Simulation summary

hexagonal LiSnAs (space group P6$_{3}$mc)
functional: DFT (PBEsol)
calculated band gap: 0.0 eV

La2O3 (space group R-3c)
functional: HSE06 hybrid DFT
calculated smallest direct gap: 5.552 eV
measured: La2O3 (C-form, Ia-3): optical gap = 5.6 eV (film, onset of strong absorption, UV absorption edge)

orthorhombic CsKCu$_{2}$Cd$_{2}$S$_{4}$ (space group Cmm2)
functional: DFT-LDA
remark: doubtful: the cell and its end members may not have kept one structure
energy of mixing from CsCuCdS2 and KCuCdS2 in the Cmme structure: 7.581 meV/atom

trigonal SrInSiH (space group P3m1)
functional: DFT (PBEsol)
bulk modulus: 48 GPa

trigonal Pb$_{4}$Cd$_{2}$Se$_{5}$Te (space group P$\bar{3}$m1)
functional: DFT-LDA
remark: doubtful: the gap is so narrow that the bands may be inverted
mean electron mass: 0.14 m_e

trigonal ordered Ga$_{0.25}$Al$_{0.75}$P (space group P3m1), fixed GaAl$_{3}$As$_{4}$ cell
functional: DD-PBE0
calculated band gap: 2.2 eV

monoclinic ordered Hg$_{0.5}$Cd$_{0.5}$S (space group Cm)
functional: r2SCAN+rVV10
calculated smallest direct gap: 0.592 eV

TaNi6Cd (space group P4/mmm)
functional: DFT (PBEsol)
lowest optical phonon at the zone centre (negative if imaginary): 112.2 cm⁻¹

MgCd4Hg3Te8 (space group P3m1)
functional: r2SCAN meta-GGA
hole mass (harmonic mean over directions): 0.163 m_e

cubic CoCuAl$_{2}$ (space group Fm$\bar{3}$m), fixed IrCuAl$_{2}$ cell
functional: SCAN
density of states within about 0.2 eV of the Fermi level: 0.503 states/eV per atom
mean Fermi velocity: 3.987 10⁵ m/s
spin polarisation near the Fermi level: -63.98 %
largest spin moment on one atom: 1.248 μB

cotunnite HfO2 (space group Pnma), -1.2% biaxial strain in the (001) plane
functional: GW (G₀W₀@r2SCAN)
calculated smallest direct gap: 4.860 eV
measured: unstrained HfO2 (monoclinic, P21/c): smallest direct gap = 5.61 eV (powder, 300 K, diffuse reflectance)

monoclinic SnHfSi$_{2}$O$_{8}$ (space group P2/m)
functional: DFT-LDA
hole mass (harmonic mean over directions): 1.458 m_e

Cu4SnPbTe6 (space group Cm)
functional: DFT (PBEsol)
energy of formation: -0.1 eV/atom

rhombohedral ordered AlP$_{0.875}$As$_{0.125}$ (space group R3m)
functional: r2SCAN meta-GGA
lattice constant a: 3.891 Å
lattice constant c: 76.26 Å
density: 2.529 g/cm³
mean distance to the nearest neighbour: 2.376 Å

AlGa3N2As2 (space group P3m1), at 4 GPa
functional: HSE06 hybrid DFT
calculated band gap: 0.0 eV

Ba2TiPbO6 (space group Amm2)
functional: HSE06 hybrid DFT
energy of formation: -2.5 eV/atom

Ta3Se (space group Pm-3n)
functional: r2SCAN+SOC
energy of formation: 0.0 eV/atom

monoclinic Ba$_{4}$Cd$_{2}$Bi$_{3}$As (space group Cm)
functional: HSE06 hybrid DFT
calculated band gap: 0.4 eV

orthorhombic RbNa$_{2}$H$_{3}$ (space group Immm), [001] axis strained uniaxially by +0.75%
functional: PET-MAD-S 1.6 (machine-learned potential)
volume: 18 Å³/atom

hexagonal InRuAs (space group P$\bar{6}$2m)
functional: DFT-LDA
volume: 17 Å³/atom

Li₂HgSnSSe₃ (space group Cm)
functional: r2SCAN meta-GGA
mean electron mass: 0.18 m_e

tetragonal SiS2 (space group I-42d)
functional: r2SCAN meta-GGA
lowest optical phonon at the zone centre (negative if imaginary): 125.1 cm⁻¹

tetragonal Pd$_{5}$Pb$_{7}$ (space group I4mm)
functional: r2SCAN meta-GGA
volume: 23 Å³/atom

delafossite silver aluminate (space group R$\bar{3}$m), at p = 12 GPa
functional: r2SCAN meta-GGA
shear modulus (Hill average): 59.40 GPa
Young's modulus (Hill average): 164.0 GPa
elastic constant C11: 399.7 GPa
elastic constant C12: 123.7 GPa
elastic constant C13: 102.4 GPa

trigonal Sn$_{2}$TiS$_{3}$Se$_{3}$ (space group P3m1)
functional: rVV10
remark: without LO-TO splitting
top optical phonon: 314 cm-1

orthorhombic InGa$_{2}$As$_{3}$ (space group C222$_{1}$)
functional: DFT (PBEsol)
remark: doubtful: the gap is so narrow that the bands may be crossed or inverted
calculated smallest direct gap: 0.058 eV

rhombohedral InB$_{3}$As$_{2}$Sb$_{2}$ (space group R3m)
functional: r2SCAN meta-GGA
energy of formation: 0.2 eV/atom

hexagonal Mn$_{3}$Si (trimanganese silicide) (space group P6$_{3}$/mmc), fixed Mn$_{3}$Ge cell
functional: r2SCAN meta-GGA
net moment: 2.6 μB/atom

monoclinic K$_{2}$HgSiS$_{2}$Se$_{2}$ (space group C2)
functional: PET-OMAD-S+D3(BJ) (machine-learned potential)
shear modulus (Hill average): 17.39 GPa
Young's modulus (Hill average): 45.00 GPa
Poisson's ratio (Hill average): 0.294
longitudinal speed of sound in a polycrystal: 3.600 km/s
transverse speed of sound in a polycrystal: 1.945 km/s
elastic Debye temperature: 224.4 K

hexagonal NbTe (niobium monotelluride) (space group P$\bar{6}$m2)
functional: MACE-MPA-0 (machine-learned potential)
volume: 21 Å³/atom

orthorhombic MoCo$_{2}$ (space group Cmcm), at p = 5 GPa
functional: HISS+SOC
calculated band gap: 0.0 eV

cubic RbBH$_{4}$ (rubidium borohydride) (space group F$\bar{4}$3m), fixed CsBH$_{4}$ cell
functional: HSE06 hybrid DFT
calculated smallest direct gap: 6.958 eV